| Compound | Symmetry | Case | expt. | Theory | Remark | Result |
|---|---|---|---|---|---|---|
| Ru6Al5P(001) surface | #71 | 12.5 Å thick film | - | DFT-PBEsol | - | specific surface energy 2.51 J/m2 |
| ZrRhAg2 | #139 | - | - | SG4 | - | lowest optical phonon frequency at Γ (imaginary shown as negative) 120.0 cm^-1 |
| Ti4Ru5Sn(101) surface | #123 | 9.0 Å thick film | - | HISS | doubtful: it includes the strain energy of another functional's geometry | specific surface energy 3.12 J/m2 |
| SrLaAu3 | Cmcm | (001) surface, 6.9 Å film | - | DFT-r2SCAN | - | average DOS within approximately ±0.2 eV of the Fermi level 0.732 states/eV per atom |
| SrAu2SnSe4(010) surface | #23 | 11.8 Å thick film | - | HSE12s | - | ionization potential (IP) 5.49 eV |
| Zr2N2S | P-3m1 | - | volume 14.43 Å³/atom (diffraction) | PET-OMat-S (machine-learned potential) | - | atomic volume 14.7 Å³/atom |
| AgLiCdSiS4 | #82 | - | - | DFT-r2SCAN | - | strong-absorption onset (α = 10 μm⁻¹) 3.528 eV; reflectance at 589 nm 17.92 %; refractive index n (λ = 589 nm) 2.468; extinction coefficient k at 589 nm 0.000; refractive index n (λ = 193 nm) 2.289; extinction coefficient k at 193 nm 1.401 |
| ZrTe2 | C2/m | - | ZrTe2 (P-3m1): formation enthalpy -294.1 kJ/mol (powder, 298.15 K, fluorine combustion calorimetry) | optB88-vdW | doubtful: it includes the strain energy of another functional's geometry | E_form -0.84 eV per atom |
| Mo2GaB(11-20) surface | #194 | 7.7 Å thick film | - | DFT-r2SCAN | - | average DOS within approximately ±0.2 eV of the Fermi level 0.596 states/eV per atom |
| YSI | - | Se substituting for S in a sheet, on 1 of 12 sublattice sites | - | DFT-HSE06 | doubtful: it includes the strain energy of another functional's geometry | energy of substitution 0.40 eV |
| HfPo(10-10) surface | #194 | 6.4 Å thick film | - | DFT-HSE06 | doubtful: it includes the strain energy of another functional's geometry | specific surface energy 0.03 J/m2 |
| Sn3Ge2Si | Cm | (010) surface, 6.4 Å film, hydrogen-capped | - | DFT-PBEsol | - | theoretical bandgap 1.19 eV |
| Ca4MgAg | #123 | neutral Ca interstitial, 24-site supercell | - | DFT-HSE06 | - | average DOS within approximately ±0.4 eV of the Fermi level 0.690 states/eV per atom |
| Sc3As2Te | #139 | neutral Sc interstitial, 30-atom cell, chemical potentials of the pure elements | - | DFT-HSE06 | doubtful: it includes the strain energy of another functional's geometry | E_f 3.86 eV |
| CuSnBiTe3(100) surface | #11 | 9.0 Å thick film | - | DFT-PBEsol | - | average DOS within approximately ±0.2 eV of the Fermi level 0.251 states/eV per atom |
| Rb2WF4Cl2(010) surface | #12 | 12.3 Å thick film | - | MS-PBEl | - | average DOS within approximately ±0.2 eV of the Fermi level 1.144 states/eV per atom |
| BaPdGa | #194 | - | - | DFT-PBEsol | - | E_form -0.57 eV per atom |
| CaMgAu4In2 | R-3m | - | - | DFT-PBEsol | - | average DOS within approximately ±0.2 eV of the Fermi level 0.301 states/eV per atom; Hill-averaged shear modulus G_H 19.99 GPa; Young's modulus (Voigt–Reuss–Hill average) 55.42 GPa; c11 138.2 GPa; c12 71.08 GPa; c13 65.12 GPa |
| mitrofanovite Pt3Te4 | #166 | Mo substituting for Pt (next to 3 Pt and 3 Te), on 1 of 12 sublattice sites | - | WC | - | average DOS within approximately ±0.4 eV of the Fermi level 0.378 states/eV per atom |
| Sb2Te3Se2 | #8 | - | - | DFT (LDA) | - | atomic volume 29.6 Å³/atom |
| L12 MnNi3 | Pm-3m | W substituting for Mn, 1 in 8 | - | AM05 | - | average DOS within approximately ±0.4 eV of the Fermi level 1.049 states/eV per atom; spin polarisation in the vicinity of the Fermi level 19.41 %; total spin magnetic moment of the cell 30.66 Bohr magnetons; largest local spin magnetic moment μ_spin 3.152 Bohr magnetons |
| BaAu2GeS2Se2 | #18 | - | - | DFT-r2SCAN | - | E_form -0.85 eV per atom |
| indium antimonide | #156 | Er substituting for In, on 1 of 18 sublattice sites | - | MS1 | - | theoretical energy of the lowest unoccupied state relative to the highest occupied state 0.000 eV |
| Ca2Nb4Ir3Pt | #38 | - | - | DFT-PBEsol | - | E_form -0.40 eV per atom |